Calculated properties

Crystal  Symmetry  System  Functional  Result  experimental value
Hf$_{2}$NbO$_{6}$ (hafnium niobium oxide)  P$\bar{3}$m1, no. 164  [1$\bar{1}$00] axis strained uniaxially by -0.75%  PBEsol  unit-cell edge length a 3.508 Å; lattice constant c 8.731 Å; density 9.694 g/cm^3; average nearest-neighbor distance ⟨d$_{NN}$⟩ 2.151 Å; shortest Nb–neighbor distance in the first coordination shell 2.146 Å; distance from Nb to its farthest first-shell neighbor 2.158 Å  -
Fe$_{4}$Co$_{3}$ intermetallic  R3, no. 146  pressure: 2.5 GPa  PBE  unit-cell edge length a 6.673 Å; lattice constant c 6.150 Å; density 8.405 g/cm^3; average nearest-neighbor distance ⟨d$_{NN}$⟩ 2.481 Å; shortest Fe–neighbor distance in the first coordination shell 2.481 Å; distance from Fe to its farthest first-shell neighbor 2.562 Å  -
ordered Hf$_{0.5}$Ti$_{0.5}$Ge  Cmmm, no. 65  +0.75% biaxial strain parallel to (100)  PBEsol  unit-cell edge length a 3.774 Å; unit-cell parameter b 4.799 Å; lattice constant c 7.530 Å; density 9.050 g/cm^3; average nearest-neighbor distance ⟨d$_{NN}$⟩ 2.635 Å; shortest Hf–neighbor distance in the first coordination shell 2.729 Å  -
RbGd$_{2}$CuSe$_{4}$ (rubidium gadolinium copper selenide)  Cmcm, no. 63  -  PBE+U  unit-cell edge length a 4.185 Å; unit-cell parameter b 14.47 Å; lattice constant c 14.54 Å  a = 4.157, b = 14.227, c = 14.409 Å (diffraction, on the paper's own axes)
Mn4TiVO8  P1  -  PBE+U  unit-cell edge length a 5.507 Å; unit-cell parameter b 6.311 Å; lattice constant c 10.32 Å  -
MoTeO$_{6}$  Pmn2$_{1}$, no. 31  -  rev-vdW-DF2  unit-cell edge length a 3.780 Å; unit-cell parameter b 13.55 Å; lattice constant c 3.809 Å; density 5.440 g/cm^3; average nearest-neighbor distance ⟨d$_{NN}$⟩ 1.844 Å  -
SbNbS4  P-6m2  +2% biaxial strain in the (0001) plane  PBE+D3(BJ)  unit-cell edge length a 3.487 Å; lattice constant c 11.80 Å; density 4.581 g/cm^3; average nearest-neighbor distance ⟨d$_{NN}$⟩ 2.579 Å; shortest Nb–neighbor distance in the first coordination shell 2.512 Å; distance from Nb to its farthest first-shell neighbor 2.512 Å  -
AlBN$_{2}$  P$\bar{6}$m2, no. 187  -  PBE+D3(BJ)  unit-cell edge length a 2.868 Å; lattice constant c 6.828 Å; density 2.246 g/cm^3; average nearest-neighbor distance ⟨d$_{NN}$⟩ 1.656 Å  -
PdCoOSe  R3m, no. 160  [0001] axis strained uniaxially by -1.5%  PBEsol  unit-cell edge length a 3.125 Å; lattice constant c 19.47 Å; density 7.874 g/cm^3; average nearest-neighbor distance ⟨d$_{NN}$⟩ 2.041 Å; shortest Co–neighbor distance in the first coordination shell 2.013 Å; distance from Co to its farthest first-shell neighbor 2.230 Å  -
Co$_{5}$Ag$_{2}$Cu intermetallic  P3m1, no. 156  -  PBEsol  unit-cell edge length a 2.586 Å; lattice constant c 16.94 Å; density 9.710 g/cm^3; average nearest-neighbor distance ⟨d$_{NN}$⟩ 2.486 Å  -
TmCo6Ge6  P6/mmm  -  PBE  unit-cell edge length a 5.087 Å; lattice constant c 7.830 Å  -
MgH$_{2}$MoO$_{5}$  P$\bar{1}$, no. 2  [001] axis strained uniaxially by -1%  PBE  unit-cell edge length a 5.749 Å; unit-cell parameter b 5.880 Å; lattice constant c 6.928 Å; density 3.070 g/cm^3; average nearest-neighbor distance ⟨d$_{NN}$⟩ 1.539 Å; shortest Mg–neighbor distance in the first coordination shell 2.045 Å  MgH2MoO5 (P-1): a = 5.662, b = 5.861, c = 6.869 Å (diffraction, on the paper's own axes)
ordered Ta$_{0.6}$Nb$_{0.4}$C  C2/m, no. 12  -  PBEsol  unit-cell edge length a 10.42 Å; unit-cell parameter b 3.142 Å; lattice constant c 7.697 Å; density 11.94 g/cm^3; average nearest-neighbor distance ⟨d$_{NN}$⟩ 2.213 Å; cell angle beta (conventional cell) 119.5 degrees  -
RhCo intermetallic  R$\bar{3}$m, no. 166  pressure: 4 GPa  PBEsol  unit-cell edge length a 2.599 Å; lattice constant c 12.44 Å; density 11.07 g/cm^3; average nearest-neighbor distance ⟨d$_{NN}$⟩ 2.560 Å; shortest Rh–neighbor distance in the first coordination shell 2.560 Å; distance from Rh to its farthest first-shell neighbor 2.599 Å  -
IrCoCu2Al4  No. 35  +1.5% uniaxial strain along [010]  PBE  unit-cell edge length a 5.053 Å; unit-cell parameter b 8.156 Å; lattice constant c 5.137 Å; density 7.627 g/cm^3; average nearest-neighbor distance ⟨d$_{NN}$⟩ 2.534 Å; shortest Co–neighbor distance in the first coordination shell 2.547 Å  -
Sc2TaNbO8  I-4  -  r2SCAN  unit-cell edge length a 4.995 Å; lattice constant c 10.49 Å; density 6.242 g/cm^3; average nearest-neighbor distance ⟨d$_{NN}$⟩ 1.932 Å; shortest Ta–neighbor distance in the first coordination shell 1.890 Å; distance from Ta to its farthest first-shell neighbor 1.890 Å  -
IrCoSi$_{4}$ (iridium cobalt silicide)  R$\bar{3}$m, no. 166  pressure: 2 GPa  PBEsol  unit-cell edge length a 3.838 Å; lattice constant c 19.34 Å; density 7.340 g/cm^3; average nearest-neighbor distance ⟨d$_{NN}$⟩ 2.305 Å; ⟨d$_{NN}$⟩ (Co site, 8-fold coordination) 2.311 Å  -
Y2AgGa  P4/mmm  at 6 GPa  PBEsol  unit-cell edge length a 3.401 Å; lattice constant c 7.234 Å; density 7.052 g/cm^3; average nearest-neighbor distance ⟨d$_{NN}$⟩ 3.000 Å; shortest Ag–neighbor distance in the first coordination shell 3.028 Å; distance from Ag to its farthest first-shell neighbor 3.028 Å  -
ordered Sn$_{0.5}$Ge$_{0.5}$O$_{2}$  Cmmm, no. 65  +2% biaxial strain parallel to (001)  PBEsol  unit-cell edge length a 6.579 Å; unit-cell parameter b 6.693 Å; lattice constant c 3.021 Å; density 6.374 g/cm^3; average nearest-neighbor distance ⟨d$_{NN}$⟩ 1.948 Å; shortest Sn–neighbor distance in the first coordination shell 2.036 Å  -
Zn$_{6}$S$_{5}$Se  P3m1, no. 156  -  PBE  unit-cell edge length a 3.880 Å; lattice constant c 19.05 Å; density 4.222 g/cm^3; average nearest-neighbor distance ⟨d$_{NN}$⟩ 2.364 Å  -
HfNbSe$_{4}$ (hafnium niobium selenide)  P2/m, no. 10  pressure: 3 GPa  r2SCAN+D3(BJ)  unit-cell edge length a 5.957 Å; unit-cell parameter b 3.553 Å; lattice constant c 6.181 Å; density 7.454 g/cm^3; average nearest-neighbor distance ⟨d$_{NN}$⟩ 2.600 Å; shortest Se–neighbor distance in the first coordination shell 2.593 Å  -
ordered GeS$_{0.5}$Se$_{0.5}$  R$\bar{3}$m, no. 166  -  PBEsol  unit-cell edge length a 3.852 Å; lattice constant c 18.85 Å; density 5.273 g/cm^3; average nearest-neighbor distance ⟨d$_{NN}$⟩ 2.703 Å  -
ordered W$_{0.25}$Mo$_{0.75}$Se$_{0.5}$Te$_{1.5}$  P3m1, no. 156  -1.2% biaxial strain parallel to (0001)  r2SCAN+rVV10  unit-cell edge length a 3.439 Å; lattice constant c 28.01 Å; density 8.076 g/cm^3; average nearest-neighbor distance ⟨d$_{NN}$⟩ 2.654 Å; shortest Te–neighbor distance in the first coordination shell 2.702 Å; distance from Te to its farthest first-shell neighbor 2.710 Å  -
HfNb$_{5}$CN$_{5}$  P3m1, no. 156  pressure: 8 GPa  r2SCAN  unit-cell edge length a 3.120 Å; lattice constant c 15.25 Å; density 9.368 g/cm^3; average nearest-neighbor distance ⟨d$_{NN}$⟩ 2.184 Å; shortest Hf–neighbor distance in the first coordination shell 2.182 Å; distance from Hf to its farthest first-shell neighbor 2.207 Å  -
Pb$_{4}$SnSe$_{5}$ (lead tin selenide)  R$\bar{3}$m, no. 166  +1% biaxial strain parallel to (0001)  PBEsol  unit-cell edge length a 4.336 Å; lattice constant c 52.04 Å; density 7.893 g/cm^3; average nearest-neighbor distance ⟨d$_{NN}$⟩ 3.039 Å; shortest Se–neighbor distance in the first coordination shell 2.999 Å; distance from Se to its farthest first-shell neighbor 3.062 Å  -
WSiC$_{2}$  P6$_{3}$mc, no. 186  -2% biaxial strain parallel to (11$\bar{2}$0)  PBEsol  unit-cell edge length a 3.049 Å; lattice constant c 11.00 Å; density 8.698 g/cm^3; average nearest-neighbor distance ⟨d$_{NN}$⟩ 1.907 Å; shortest Si–neighbor distance in the first coordination shell 1.849 Å; distance from Si to its farthest first-shell neighbor 1.911 Å  -
ordered In$_{0.4}$Al$_{0.6}$P$_{0.4}$As$_{0.6}$  R3m, no. 160  pressure: 8 GPa  r2SCAN  unit-cell edge length a 3.951 Å; lattice constant c 48.64 Å; density 4.525 g/cm^3; average nearest-neighbor distance ⟨d$_{NN}$⟩ 2.391 Å; shortest As–neighbor distance in the first coordination shell 2.367 Å; distance from As to its farthest first-shell neighbor 2.557 Å  -
ZnGeN2  R3m  +1% uniaxial strain along [0001]  PBEsol  unit-cell edge length a 3.177 Å; lattice constant c 15.91 Å; density 5.946 g/cm^3; average nearest-neighbor distance ⟨d$_{NN}$⟩ 1.875 Å; distance from N to its farthest first-shell neighbor 2.099 Å; average strain perpendicular to the loading direction -0.200 %  -
CsVOF3  Pbam  -  PBE+U  unit-cell edge length a 9.170 Å; unit-cell parameter b 12.25 Å; lattice constant c 3.992 Å  a = 9.004, b = 11.703, c = 3.909 Å (150 K, diffraction, on the paper's own axes)
CsCl-type LiAu  -  -  PBEsol  unit-cell edge length a 3.069 Å; density 11.71 g/cm^3; average nearest-neighbor distance ⟨d$_{NN}$⟩ 2.658 Å; minimum pair distance r$_{min}$ around Au sites 2.658 Å  -
ordered Ge$_{0.5}$Si$_{0.5}$O$_{2}$  P$\bar{4}$2$_{1}$m, no. 113  -  PBEsol  unit-cell edge length a 4.319 Å; lattice constant c 5.596 Å; density 5.240 g/cm^3; average nearest-neighbor distance ⟨d$_{NN}$⟩ 1.801 Å; shortest Si–neighbor distance in the first coordination shell 1.784 Å; distance from Si to its farthest first-shell neighbor 1.844 Å  -
InGa3N4  Cm  -0.5% biaxial strain in the (100) plane  PBE  unit-cell edge length a 12.21 Å; unit-cell parameter b 3.287 Å; lattice constant c 5.715 Å; density 6.208 g/cm^3; average nearest-neighbor distance ⟨d$_{NN}$⟩ 1.986 Å; shortest Ga–neighbor distance in the first coordination shell 1.936 Å  -